First-principles data

O$_2$Sr (I4/mmm), at 12 GPa; PBEsol; harmonic mean of the directional hole effective masses: 2.167 m_0
FMg$_6$NSiSn (F$\bar{4}$3m), -2.4% [111] uniaxial strain; HSE06; elastic strain energy: 3.596 meV per atom; uniaxial normal stress (compression negative): -3.004 GPa
211 MAX phase AlCNb$_2$, uniaxial [11$\bar{2}$0] strain of +3.6%, laterally clamped; PET-MAD-S 1.6 (machine-learned potential); elastic strain energy: 16.63 meV per atom; uniaxial normal stress (compression negative): 9.756 GPa
CuNi$_3$Pt$_4$ (I4/mmm); r2SCAN; E$_{form}$: -0.14 eV/atom
Ba$_3$SSe$_2$ (Immm); vdW-DF-C09 (remark: doubtful); conduction-band effective mass: 0.39 m_0
HfS$_8$Se$_2$Sn$_4$ (C2/m), (001) biaxial strain, ε = -3%; SevenNet-l3i5+D3(BJ) (machine-learned potential); elastic strain energy: 10.62 meV per atom; half-trace of the in-plane stress tensor (compression negative): -2.676 GPa
CuInOTe (P4/nmm); SevenNet-l3i5 (machine-learned potential); volume: 18.3 Å³/atom
cubic O$_2$Zr (Fm$\bar{3}$m); WC; theoretical E$_g$ (direct): 3.748 eV; vs lab value: O2Zr (monoclinic, P21/c): smallest direct gap 5.3 eV (electron energy loss spectroscopy)